Task: estimate the HSE06 result for ZrHfCa₂Sb₄ in No. 10.
Answer: formation energy -0.91 eV per atom

Q: What does PBEsol give for NiBa₂SeO₆ in No. 225 (remark: not the ground state)?
A: The bulk modulus is 138 GPa.

Q: What does PBEsol give for CdBeSeTe in No. 25 (+1.5% uniaxial strain along [001], other dimensions held) (remark: doubtful)?
A: The mean electronic relative permittivity is 7.981 and the long-wavelength refractive index (mean over directions) is 2.825.

Task: estimate the LDA result for PdGeS4 in P2/m (at 4 GPa).
Answer: volume 17.0 Å³ per atom

Q: What does PBEsol+DMFT give for BaTiP2S8 in P-3?
A: The computed band gap is 0.89 eV.

Q: What does LDA give for CdSnTe2 in R-3m?
A: The formation energy is -0.26 eV per atom.

Q: What does HSE06 give for GaCu₄Sc in No. 216?
A: The bulk modulus is 116 GPa.

Q: What does N12-SX give for ilmenite-type MgSiO₃ (+3% uniaxial strain along [0001])?
A: The computed smallest direct gap is 8.512 eV.
As measured, unstrained MgSiO3 (enstatite, Pbca) has a band gap of 8.8 eV (300 K, normal-incidence specular reflectance).

Q: What does vdW-DF-cx give for W₆Ge₂P in No. 189?
A: The computed band gap is 0.00 eV.

Q: What does AM05 give for NiRhCa₂Ge₂ in No. 115?
A: The volume is 19.3 Å³ per atom.

Q: What does HSE06 give for Pb₃Si₅ in No. 160?
A: The formation energy is 0.41 eV per atom.

Q: What does PBEsol give for Al₅InPAs₅ in No. 25 (at 2 GPa) (remark: without LO-TO splitting)?
A: The highest zone-center phonon is 421 cm⁻¹.

Task: estimate the HISS result for SnSc in No. 63.
Answer: computed band gap 0.00 eV

Task: estimate the PBEsol result for chalcopyrite CuBSe₂ in No. 122 (+0.5% biaxial strain in the (001) plane).
Answer: energy relative to the unstrained cell 0.367 meV/atom and mean in-plane stress, positive in tension 0.706 GPa

Q: What does PBEsol give for Zn₃HgS₂Te₂ in No. 160?
A: The volume is 24.8 Å³ per atom.

Q: What does MACE-MPA-0 (machine-learned potential) give for Au₄TiSc₃ in No. 123?
A: The formation energy is -0.68 eV per atom.

Task: estimate the rigid-ion Morse (force field) result for low cristobalite (SiO₂).
Answer: volume 13.3 Å³ per atom
When it is measured, the volume is 14.35 Å³/atom (diffraction).

Q: What does r2SCAN+D3(BJ) give for Se₂S in No. 5 (-0.5% biaxial strain in the (010) plane) (remark: doubtful: it relaxed to a cell whose proportions differ from the given one's by over 8%)?
A: The volume is 26.2 Å³ per atom.

Task: estimate the PET-OMat-S (machine-learned potential) result for Mg₄STe₃ in No. 8.
Answer: shear modulus (Hill average) 13.93 GPa, Young's modulus (Hill average) 37.21 GPa, Poisson's ratio (Hill average) 0.335, longitudinal speed of sound in a polycrystal 4.066 km/s, transverse speed of sound in a polycrystal 2.024 km/s and elastic Debye temperature 214.7 K

Task: estimate the PET-OMat-S (machine-learned potential) result for Ni₂MoHfGe₄ in No. 99.
Answer: formation energy -0.32 eV per atom

Q: What does PBEsol give for RbCsSb₂F₈ in No. 5?
A: The formation energy is -2.53 eV per atom.

Q: What does GAM give for BiSnCu in No. 216 (remark: without LO-TO splitting)?
A: The highest zone-center phonon is 117 cm⁻¹.

Task: estimate the r2SCAN+SOC result for AlPtPd₂ in No. 123.
Answer: density of states within about 0.2 eV of the Fermi level 0.516 states/eV per atom and mean Fermi velocity 5.499 10⁵ m/s

Task: estimate the HSE06 result for MoNi in P4/mmm.
Answer: lowest optical phonon at the zone centre (negative if imaginary) 182.9 cm⁻¹